orthorhombic MnAl$_3$ in Pnma by r²SCAN -> maximum on-site magnetic moment 2.83 μ_B, J$_s$ 0.00 T, magnitude of the spin polarisation of the Fermi-level density of states 0.00 %, energy advantage of parallel spin alignment over the best alternative arrangement -110 meV per magnetic atom
Mn5B3 in I4/mcm by r²SCAN -> maximum on-site magnetic moment 2.24 μ_B, J$_s$ 1.38 T, magnitude of the spin polarisation of the Fermi-level density of states 35 %, energy advantage of parallel spin alignment over the best alternative arrangement 56 meV per magnetic atom
tetragonal YCoC in P4$_2$/mmc by r²SCAN -> maximum on-site magnetic moment 1.38 μ_B, J$_s$ 0.00 T, magnitude of the spin polarisation of the Fermi-level density of states 0.00 %, energy advantage of parallel spin alignment over the best alternative arrangement -67 meV per magnetic atom
orthorhombic Mg$_2$NiO$_3$ in Immm by r2SCAN+rVV10 -> maximum on-site magnetic moment 1.61 μ_B, J$_s$ 0.00 T, energy advantage of parallel spin alignment over the best alternative arrangement -74 meV per magnetic atom
hexagonal Co$_3$Ni in P6$_3$/mmc by r²SCAN -> maximum on-site magnetic moment 1.94 μ_B, J$_s$ 1.665 T, magnitude of the spin polarisation of the Fermi-level density of states 48 %, energy advantage of parallel spin alignment over the best alternative arrangement 122 meV per magnetic atom
orthorhombic MnNi$_2$ in Cmmm by r²SCAN (remark: the magnetic order is undecided) -> maximum on-site magnetic moment 3.55 μ_B, J$_s$ 1.65 T, magnitude of the spin polarisation of the Fermi-level density of states 47 %, energy advantage of parallel spin alignment over the best alternative arrangement 3 meV per magnetic atom
hexagonal Zr$_6$Ti$_4$Al$_3$Sb$_3$ in P$\bar{6}$2m by r²SCAN -> maximum on-site magnetic moment 0.38 μ_B, J$_s$ 0.00 T, magnitude of the spin polarisation of the Fermi-level density of states 0.00 %, energy advantage of parallel spin alignment over the best alternative arrangement -7 meV per magnetic atom
orthorhombic ZrFe$_6$Ga$_6$ in Immm by r²SCAN -> maximum on-site magnetic moment 2.56 μ_B, J$_s$ 0.90 T, magnitude of the spin polarisation of the Fermi-level density of states 42 %, energy advantage of parallel spin alignment over the best alternative arrangement 25 meV per magnetic atom
L21 Co$_2$TaGa by r²SCAN -> maximum on-site magnetic moment 1.16 μ_B, J$_s$ 0.45 T, magnitude of the spin polarisation of the Fermi-level density of states 100 %, energy advantage of parallel spin alignment over the best alternative arrangement 130 meV per magnetic atom
Ta3VC4 in Pm-3m by r²SCAN -> maximum on-site magnetic moment 1.30 μ_B, J$_s$ 0.00 T, magnitude of the spin polarisation of the Fermi-level density of states 0.00 %, energy advantage of parallel spin alignment over the best alternative arrangement -172 meV per magnetic atom
orthorhombic Tm$_2$Co$_2$Al in Immm by r²SCAN (remark: 4f moments left out) -> maximum on-site magnetic moment 1.07 μ_B, J$_s$ 0.00 T, magnitude of the spin polarisation of the Fermi-level density of states 0.00 %, energy advantage of parallel spin alignment over the best alternative arrangement -15 meV per magnetic atom
cubic NbFe$_4$Au in F$\bar{4}$3m by r2SCAN+rVV10 -> maximum on-site magnetic moment 2.57 μ_B, J$_s$ 1.24 T, magnitude of the spin polarisation of the Fermi-level density of states 55 %
orthorhombic Tm$_6$Fe$_2$Al in Immm by r²SCAN (remark: 4f moments left out) -> maximum on-site magnetic moment 2.29 μ_B, J$_s$ 0.14 T, magnitude of the spin polarisation of the Fermi-level density of states 10 %, energy advantage of parallel spin alignment over the best alternative arrangement 4 meV per magnetic atom
CrIrO4 in Cmmm by r²SCAN (remark: the magnetic order is undecided) -> maximum on-site magnetic moment 2.02 μ_B, J$_s$ 0.27 T, magnitude of the spin polarisation of the Fermi-level density of states 12 %, energy advantage of parallel spin alignment over the best alternative arrangement 3 meV per magnetic atom
tetragonal VSbO$_4$ in I4$_1$md by r²SCAN -> maximum on-site magnetic moment 1.51 μ_B, J$_s$ 0.35 T, energy advantage of parallel spin alignment over the best alternative arrangement 2 meV per magnetic atom
tetragonal Fe$_3$Ir in P4/mmm by r²SCAN -> maximum on-site magnetic moment 3.13 μ_B, J$_s$ 2.20 T, magnitude of the spin polarisation of the Fermi-level density of states 23 %, energy advantage of parallel spin alignment over the best alternative arrangement 51.7 meV per magnetic atom
trirutile-type NiSb$_2$O$_6$ by r²SCAN -> maximum on-site magnetic moment 1.66 μ_B, J$_s$ 0.00 T, energy advantage of parallel spin alignment over the best alternative arrangement -9 meV per magnetic atom; vs measured: ordered moment = 1.6 μB (for Ni, 1.5 K, neutron powder diffraction)
B2 TiCo in Pm-3m by r²SCAN -> maximum on-site magnetic moment 1.40 μ_B, J$_s$ 0.39 T, magnitude of the spin polarisation of the Fermi-level density of states 66 %, energy advantage of parallel spin alignment over the best alternative arrangement 84 meV per magnetic atom
hexagonal Ni$_2$ZrGe in P6$_3$/mmc by r²SCAN (remark: the magnetic order is undecided) -> maximum on-site magnetic moment 0.12 μ_B, J$_s$ 0.05 T, magnitude of the spin polarisation of the Fermi-level density of states 34 %, energy advantage of parallel spin alignment over the best alternative arrangement 1 meV per magnetic atom
cubic Eu$_3$InO in Pm$\bar{3}$m by r²SCAN (remark: the magnetic order is undecided) -> maximum on-site magnetic moment 6.67 μ_B, J$_s$ 0.00 T, magnitude of the spin polarisation of the Fermi-level density of states 0.00 %, energy advantage of parallel spin alignment over the best alternative arrangement -1 meV per magnetic atom
Mn3FeP4 in Pm by r²SCAN -> maximum on-site magnetic moment 2.35 μ_B, J$_s$ 0.00 T, magnitude of the spin polarisation of the Fermi-level density of states 0.00 %, energy advantage of parallel spin alignment over the best alternative arrangement -53 meV per magnetic atom
cubic Fe$_3$Al in Fm$\bar{3}$m by r²SCAN -> maximum on-site magnetic moment 2.64 μ_B, J$_s$ 1.788 T, magnitude of the spin polarisation of the Fermi-level density of states 71 %, energy advantage of parallel spin alignment over the best alternative arrangement 121 meV per magnetic atom; vs measured: ordered moment = 1.46 μB (D03, for Fe, Fe1 site), saturation magnetisation = 1.1 T (293 K)
orthorhombic V$_{12}$CoAl$_3$ in Pmmm by r²SCAN (remark: the magnetic order is undecided) -> maximum on-site magnetic moment 0.33 μ_B, J$_s$ 0.00 T, magnitude of the spin polarisation of the Fermi-level density of states 0.00 %, energy advantage of parallel spin alignment over the best alternative arrangement 0.0 meV per magnetic atom
rhombohedral Fe$_5$CoGa$_2$ in R3m by r²SCAN -> maximum on-site magnetic moment 2.77 μ_B, J$_s$ 1.703 T, magnitude of the spin polarisation of the Fermi-level density of states 48 %, energy advantage of parallel spin alignment over the best alternative arrangement 48 meV per magnetic atom